DFT results

When MgCd2Se3 [P21] (+0.5% uniaxial strain along [010]) is calculated with DFT (r2SCAN), the cell volume per atom is 28.0 Å^3/atom.
When Co₈GeSi₇ [No. 146] (+3.6% shear deformation between [0001] and [11̄00]) is calculated with MACE-MPA-0 (machine-learned potential), the elastic strain energy is 5.370 meV/atom and the shear stress component is 4.340 GPa.
We ran DFT-PBE on HfSn₃O₈ [No. 12] (remark: without LO-TO splitting) and found that its highest-frequency Γ mode without LO–TO splitting is 721 cm-1.
When orthorhombic lanthanum lutetium oxide is calculated with HSE03, the calculated lowest direct bandgap is 6.175 eV. Measurements on it find an optical gap of 5.6 eV (at an unstated temperature, on a single crystal).
We ran DFT-PBEsol on LaNiO3 [Pm-3m] and found that its formation energy from the elements is -2.22 eV/atom.
When antifluorite Mg2Sn [Fm-3m] is calculated with DFT-PBEsol, the GH is 28.08 GPa, the aggregate Young's modulus Y (VRH) is 69.53 GPa, the C11 is 76.42 GPa, the C12 is 28.11 GPa, the C44 is 31.06 GPa and the VRH Poisson's ratio is 0.238. Experimentally, it has a shear modulus of 34.2 GPa (Voigt average from measured stiffnesses), a C11 of 82.4 GPa (300 K), a C12 of 20.8 GPa and a C44 of 36.6 GPa (sound velocities).
When HfSi₂CGe₂ [No. 156] is calculated with DFT-PBEsol, the formation energy from the elements is 0.03 eV/atom.
We ran GFN1-xTB (tight binding) on TaTi4C5 [R-3m] (+1.5% uniaxial strain along [0001]) and found that its cell volume per atom is 9.4 Å^3/atom.
We ran DFT (r2SCAN) on CuPt-type InGaAs₂ (under biaxial strain of +3.6% in the (0001) plane, other dimensions fixed) (remark: doubtful: the gap is so narrow that the bands may be crossed or inverted) and found that its calculated lowest direct bandgap is 0.165 eV. Experimentally, unstrained Ga0.5In0.5As (alloy, F-43m) has a band gap of 0.81 eV.
When NbWCr₂N₂ [No. 129] (P4/nmm ordering, 50% unlike pairs) is calculated with DFT-PBE, the a-axis lattice constant is 2.998 Å, the c is 14.67 Å, the mass density is 10.29 g/cc and the mean nearest-neighbour (NN) spacing is 2.065 Å.
We ran SevenNet-0 (machine-learned potential) on MoFeCo2P2 [P-62m] (+1% uniaxial strain along [0001]) and found that its elastic strain energy is 0.433 meV/atom and its uniaxial stress σ (positive in tension) is 1.198 GPa.
We ran DFT (LDA) on Zn₂SeTe [No. 6] (Pm ordering, 56% unlike pairs) (remark: doubtful: it includes the strain energy of another functional's geometry) and found that its formation energy from the elements is -0.50 eV/atom.
When monoclinic indium(II) selenide is calculated with optB88-vdW, the cell volume per atom is 28.0 Å^3/atom.
When SnSiO₄ [No. 65] (biaxially strained by -1% in the (010) plane) is calculated with rigid-ion Morse (force field) (remark: without LO-TO splitting), the highest-frequency Γ mode without LO–TO splitting is 959 cm-1.
We ran BLYP on NbReS₄ [No. 164] (remark: doubtful: the smearing may have much effect on the result) and found that its largest on-site spin moment is 0.001 μ_B.
When HfSiC₂ [No. 186] is calculated with HSE06@PBE, the calculated bandgap energy is 1.87 eV.